| Formula | Space group | Case | Method | Remark | Calculated band gap [eV] | expt. |
|---|---|---|---|---|---|---|
| RbMgAgTe2 | I-4m2 | -0.5% uniaxial strain along [001] | DD-r2SCANH | - | 2.99 | - |
| In2PbI6 | R3 | - | PBEsol | - | 0.92 | - |
| Hf3Pt3Ge2C | I-4m2 | - | HSE06 | - | 0.26 | - |
| Ca4ZnO5 | I4 | +3.6% shear strain between [001] and [110] | HISS | - | 5.85 | - |
| SrOF | C2/m | on the lattice of CaOF | HSE06 | - | 6.09 | - |
| NaIn2GaI4 | P2/m | -0.75% uniaxial strain along [001] | TM | doubtful: the differences between the cells may be largely numerical noise or rounding | 1.11 | - |
| AgCu6Ge | P-6m2 | - | r2SCAN+rVV10 | - | 0.00 | - |
| wolframite InTaO4 | - | +1% biaxial strain in the (001) plane | PBEsol | - | 3.57 | - |
| Ag2Al2Se3Te | C2 | -1% biaxial strain in the (001) plane | PBEsol | - | 1.06 | - |
| YScAg2 | P4/mmm | - | r2SCAN+D3(BJ) | - | 0.00 | - |
| Lu2Ga2P2SbAs | P2 | - | PBEsol | - | 0.00 | - |
| Nb4Mo | I4/m | -0.5% biaxial strain in the (001) plane | HSEsol | - | 0.00 | - |
| Hf3Rh2Pt | P4/mmm | - | PBEsol+DMFT | - | 0.00 | - |
| RhP | Cmcm | - | HSE12s+SOC | - | 0.00 | RhP (phase not stated): band gap 0 eV (a metal, no gap) |
| Heusler Pd2InMg | - | - | BEEF-vdW | - | 0.00 | - |
| Y2B2O4SeS | Cm | - | LDA | - | 2.41 | - |
| LiHfRhGe | F-43m | - | revPBE0 | - | 2.70 | - |
| fluorite-type CoSi2 | - | -1% biaxial strain in the (111) plane | PBEsol+DMFT | - | 0.00 | - |
| HfCuRhIn | F-43m | - | WC | - | 0.00 | - |
| Cs2PtF4Cl2 | I4/mmm | -2% uniaxial strain along [001] | PBEsol | - | 1.97 | - |
| AgBaOH | P4/nmm | - | PBEsol | - | 0.00 | - |
| GeP | P-3m1 | on the lattice of SiP | r2SCAN+D3(BJ) | - | 0.00 | unstrained GeP (C2/m): band gap 0.9 eV |
| MgRuIrGa | F-43m | on the lattice of MgRuIrSn | r²SCAN | - | 0.00 | - |
| Sc2ZrN3 | Immm | - | r2SCAN+SOC | - | 0.00 | - |